{"compound": "Rb2MnI6(111) slab", "space_group": "Fm-3m", "system": "12.8 Å slab", "method": "HSE06", "magnetization M [μ_B/atom]": 0.33}
{"compound": "TiCoNiGa", "space_group": "F-43m", "method": "AM05", "magnetization M [μ_B/atom]": 0.00}
{"compound": "UIrSi3", "space_group": "I4mm", "method": "HSE12s", "magnetization M [μ_B/atom]": 0.55, "observed": "saturation moment per atom = 0.132 μB (single crystal, in a saturating field, along c, 2 K, magnetisation)"}
{"compound": "CdCl2-type CoCl2", "space_group": "R-3m", "system": "two-dimensional (2D) nanosheet, 2L", "method": "r2SCAN+rVV10", "magnetization M [μ_B/atom]": 1.00}
{"compound": "bcc Fe(110) slab", "system": "7.9 Å slab", "method": "LDA", "magnetization M [μ_B/atom]": 2.12}
{"compound": "SrFeCoSi2(100) slab", "space_group": "I-4m2", "system": "7.9 Å slab", "method": "HSE06", "magnetization M [μ_B/atom]": 0.60}
{"compound": "Sc4FeCo3", "space_group": "I4/mmm", "system": "(100) surface, 6.5 Å film", "method": "PBEsol", "magnetization M [μ_B/atom]": 0.22}
{"compound": "La4FeCo3Sn4N4", "space_group": "I-42m", "method": "HSE06", "remark": "doubtful", "magnetization M [μ_B/atom]": 0.25}
{"compound": "Fe2P2O7", "system": "(010) film, about 12 Å thick, with Co for the outermost Fe", "method": "r2SCAN", "magnetization M [μ_B/atom]": 0.67}
{"compound": "La3Mn2N5(100) slab", "space_group": "Immm", "system": "7.2 Å slab", "method": "BEEF-vdW", "remark": "not the ground state", "magnetization M [μ_B/atom]": 0.40}
{"compound": "Rb2PuCl6", "space_group": "P-3m1", "method": "PBEsol", "magnetization M [μ_B/atom]": 0.44}
{"compound": "Ti6TaCo5", "space_group": "Immm", "system": "(001) surface, 12.6 Å film", "method": "PBEsol", "magnetization M [μ_B/atom]": 0.00}
{"compound": "Ti3In2", "system": "(10-11) film, about 8 Å thick ({411} on the underlying cubic axes), with Tl for the outermost In", "method": "HSE06", "magnetization M [μ_B/atom]": 0.72}
{"compound": "NpB12", "space_group": "Fm-3m", "method": "PBEsol+SOC", "remark": "doubtful", "magnetization M [μ_B/atom]": 0.00}
{"compound": "Sn2NiF6", "space_group": "P-3", "method": "r2SCAN+rVV10", "magnetization M [μ_B/atom]": 0.22}
{"compound": "CdMn2Br6", "space_group": "P-31m", "system": "two-dimensional (2D) nanosheet, 2L", "method": "LAK", "magnetization M [μ_B/atom]": 1.11}